Calculated properties

Task: estimate the HSE06@PBE result for PtP₂SnSe₆ [#5] (+1% axial strain along [001] at fixed cross-section).
Answer: computed minimum direct band gap 1.336 eV

Task: estimate the GGA-PBE result for rock-salt BaSe (at a pressure of 1.5 GPa).
Answer: computed minimum direct band gap 2.121 eV
As measured, BaSe (NaCl structure, Fm-3m) at ambient pressure has a smallest direct gap of 3.66 eV (2 K, at X).

Task: estimate the HSE06@PBE result for Li₂Si₂O₅ [#37].
Answer: computed minimum direct band gap 7.192 eV

Q: What does LDA give for M-YTaO₄?
A: The computed minimum direct band gap is 3.961 eV.
In experiments on it, the band gap is 5.0 eV (transmittance).

Task: estimate the GGA-PBEsol result for ScGaN₂ [#166] (-1% biaxial strain parallel to (0001)).
Answer: computed minimum direct band gap 2.812 eV

Q: What does r²SCAN give for cristobalite-type BAsO₄ (+3% axial strain along [110] at fixed cross-section)?
A: The computed minimum direct band gap is 5.215 eV.

Q: What does rev-vdW-DF2 give for In2Te5 [I4/m]?
A: The computed minimum direct band gap is 0.837 eV.

Task: estimate the HSE result for ZnLaScO4 [I4mm].
Answer: computed minimum direct band gap 3.325 eV

Task: estimate the GGA-PBE result for KSn₂Cl₅ [#140] (at a pressure of 1 GPa).
Answer: computed minimum direct band gap 3.093 eV

Task: estimate the GGA-PBE result for Sn₃N₄ [#220].
Answer: computed minimum direct band gap 0.455 eV
As measured, Sn3N4 (Fd-3m) has a band gap of 1.6 eV (powder, soft X-ray absorption and emission spectroscopy).

Task: estimate the GLLB-SC result for SiC [#166] (+1.6% [11-20] uniaxial strain).
Answer: computed minimum direct band gap 2.181 eV
When unstrained SiC (cubic, F-43m) is measured, the smallest direct gap is 6.0 eV (300 K).

Task: estimate the GGA-PBEsol result for W₂MoO₉ [#164] (+1.6% axial strain along [0001] at fixed cross-section).
Answer: computed minimum direct band gap 0.485 eV

Task: estimate the PBE0@PBE result for Al₄P₂AsSb [#8] (+3% [010] uniaxial strain).
Answer: computed minimum direct band gap 2.286 eV

Task: estimate the PBE0 result for RbIF₂ [#166].
Answer: computed minimum direct band gap 4.907 eV

Task: estimate the GGA-PBEsol result for a nanosheet of Hf₂ZrS₃Se₃ (uniaxial strain of +1% parallel to the shortest primitive vector).
Answer: computed minimum direct band gap 0.791 eV

Q: What does GGA-PBEsol give for Ga2AsSb [P-4m2] (at 2 GPa)?
A: The computed minimum direct band gap is 0.214 eV.
Measurements on GaAs0.5Sb0.5 (alloy, F-43m) at ambient pressure find a band gap of 0.81 eV.